Compound & Symmetry & Case & Theory & Remark & Result & measured \\
\hline
Ge(111) terminated with 2/3 CH$_3$ and 1/3 H & - & - & GGA-PBEsol & counted from the hydrogen-terminated face & added surface stress 0.0133 N/m & - \\
fluorite CdF$_2$ & No. 225 & - & r²SCAN & - & volume 13.0 Å³/atom & volume 13.03 Å³/atom (diffraction) \\
BBa$_2$Br$_2$Ir$_2$ & No. 139 & - & r²SCAN+rVV10 & the magnetic order is undecided & magnetic moment 0.04 μB/atom & - \\
PbZn$_4$Sn$_3$O$_{12}$ (lead zinc tin oxide) & No. 1 & - & r²SCAN+rVV10 & - & density 7.41 g/cm³; energy above competing phases 23 meV/atom; cohesive energy 4.40 eV/atom & - \\
0.95 µm, 1×10¹⁵ cm⁻³ doped InP layer & - & - & diode avalanche simulation with ionisation coefficients from HSE06-matched PBE bands and PBE phonons & - & breakdown voltage 44.5 V & - \\
Pr$_2$Rh$_3$Ge$_5$ (praseodymium rhodium germanide) & No. 72 & - & r²SCAN & 4f moments left out; the magnetic order is undecided & magnetic moment 0.00 μB/atom & - \\
0.5 µm, 1×10¹⁵ cm⁻³ doped Al$_3$InAs$_4$ layer & - & - & GGA-PBEsol & - & energy above the binaries 8.6 meV per atom & - \\
YPd5Al2 & I4/mmm & - & r²SCAN & - & density 8.92 g/cm³; energy above competing phases -36 meV/atom; cohesive energy 4.93 eV/atom; states at Fermi level 0.24 per eV per atom & - \\
CsInS$_3$ (cesium indium sulfide) & No. 14 & - & r²SCAN+rVV10 & - & volume 30.9 Å³/atom & - \\
CaZn(CO3)2 & R-3 & - & r²SCAN & - & theoretical band gap 4.80 eV & - \\
HgBe$_2$F$_6$ (mercury beryllium fluoride) & No. 15 & - & r²SCAN+rVV10 & - & formation energy -2.86 eV/atom & - \\
Cs$_3$BiCl$_6$ (cesium bismuth chloride) & No. 14 & - & r²SCAN+rVV10 & - & magnetic moment 0.00 μB/atom & - \\
I-Cu2WS4 & I-42m & - & r²SCAN+rVV10 & - & magnetic moment 0.00 μB/atom & - \\
10^19.15 cm⁻³ Li-doped SnO from growth at 680 °C and anion share 1 & - & - & VASP (PBEsol) & an upper limit & log10 of the compensating charge per cm³ 12 & - \\
AcAuPb & F-43m & (100) surface & r²SCAN & - & work function 3.44 eV & - \\
GaAs + 40% AlAs (dopant: C at 10^15.5/cm³, growth conditions: 550 °C and anion share 0.42) & - & - & VASP (PBEsol with hybrid band edges) & an upper limit & log10 of the compensating charge per cm³ 12 & - \\